Simulation summary

GGA-PBEsol predicts that Ti2SiMoC4 (P3m1, no. 156) has a volume of 12.1 Å³ per atom.
GGA-PBEsol predicts that Na3ClBr2 (P-3m1, no. 164) (P = 0.5 GPa) has a volume of 24.1 Å³ per atom.
In experiments on CuGaCl4 (P-42c), the volume is 24.90 Å³/atom (288 K, diffraction). optB88-vdW predicts that CuGaCl4 (I-4, no. 82) (remark: doubtful: it relaxed to a cell whose proportions differ from the given one's by over 8%) has a volume of 24.0 Å³ per atom.
r²SCAN gives Eu4SeTe3 (R-3m, no. 166) a volume of 33.5 Å³ per atom.
MACE-MPA-0 (machine-learned potential) gives MgHgSn2P4 (I-4, no. 82) (uniaxially strained by +1.6% along [001]) a volume of 25.6 Å³ per atom.
MACE-MPA-0 (machine-learned potential) predicts that Au2CuZn (P4/mmm, no. 123) (remark: doubtful: it relaxed to a cell whose proportions differ from the given one's by over 8%) has a volume of 15.6 Å³ per atom.
GGA-PBEsol gives Nb2VAu9 (P-3m1, no. 164) a volume of 17.2 Å³ per atom.
GGA-PBEsol predicts that BaCaMo4O8 (Amm2, no. 38) has a volume of 11.6 Å³ per atom.
PET-OMAD-S (machine-learned potential) gives GaAl5N4P2 (P3m1) (at 3 GPa) a volume of 13.0 Å³ per atom.
PET-OMat-S (machine-learned potential) predicts that Pd2AuSn2 (P3m1) (at 3 GPa) has a volume of 19.6 Å³ per atom.
PET-OMat-S (machine-learned potential) predicts that CoRu7 (Fm-3m, no. 225) has a volume of 13.4 Å³ per atom.
In the lab, unstrained Mg2GeO4 (Fd-3m) shows a volume of 10.01 Å³/atom (diffraction). vdW-DF2 predicts that gamma-magnesium orthogermanate (uniaxially strained by +3% along [001]) has a volume of 10.9 Å³ per atom.
BLYP gives CaCu2Sn2 (C2/m, no. 12) a volume of 23.2 Å³ per atom.
BLYP predicts that Y2PbSnO6 (R-3, no. 148) has a volume of 16.7 Å³ per atom.
r²SCAN gives Zr2O (Pnnm, no. 58) a volume of 15.9 Å³ per atom.
PET-MAD-S 1.6 (machine-learned potential) gives SbTe3 (P4/mmm, no. 123) a volume of 31.8 Å³ per atom.
PET-OMAD-S (machine-learned potential) gives CsAgAsCl6 (C2, no. 5) (uniaxially strained by +0.5% along [001]) a volume of 32.5 Å³ per atom.
r²SCAN+D3(BJ) predicts that HfPtSSe3 (P3m1, no. 156) has a volume of 22.9 Å³ per atom.
Experiment gives CaAuIn2 (Cmcm) a volume of 23.29 Å³/atom (diffraction). GGA-PBEsol gives CaAuIn2 (Cmcm, no. 63) a volume of 23.1 Å³ per atom.
GGA-PBEsol gives NiCo2SiGe (P-6m2, no. 187) (P = 3 GPa) a volume of 11.8 Å³ per atom.
PET-OMat-S (machine-learned potential) gives VFeRhPt (Pmmm) (-0.5% uniaxial strain along [001]) a volume of 13.5 Å³ per atom.
Measurements on unstrained ScN (Fm-3m) find a volume of 10.94 Å³/atom (diffraction). PET-OMat-S (machine-learned potential) gives rock-salt scandium nitride ((110) in-plane biaxial strain of -3%) a volume of 11.0 Å³ per atom.
LDA gives Cs2MgBrClI2 (Immm, no. 71) a volume of 35.1 Å³ per atom.
In experiments on unstrained Cu3AsS4 (Pmn21), the volume is 18.37 Å³/atom (diffraction). HSE06 gives Cu3AsS4 (P-43m, no. 215) (uniaxially strained by -2% along [110]) a volume of 18.3 Å³ per atom.
r²SCAN gives Rh2CdHg3 (Cmmm, no. 65) (uniaxially strained by -1.5% along [010]) a volume of 17.9 Å³ per atom.
r²SCAN gives IrCrO4 (Cmmm) a volume of 10.1 Å³ per atom.
HSE06 gives WFe4 (I4/mmm, no. 139) a volume of 13.0 Å³ per atom.
r²SCAN predicts that Cs2K2ZnBi2 (R-3m, no. 166) has a volume of 49.7 Å³ per atom.
r²SCAN+D4 gives Ca3BSbO3 (P63/mmc) a volume of 18.1 Å³ per atom.
vdW-DF2 gives TiVW (P4/nmm) a volume of 16.2 Å³ per atom.
r²SCAN gives TiNbRu2 (C2/m) a volume of 15.1 Å³ per atom.
r²SCAN0 gives SiSn (Pmma, no. 51) (P = 8 GPa) a volume of 24.1 Å³ per atom.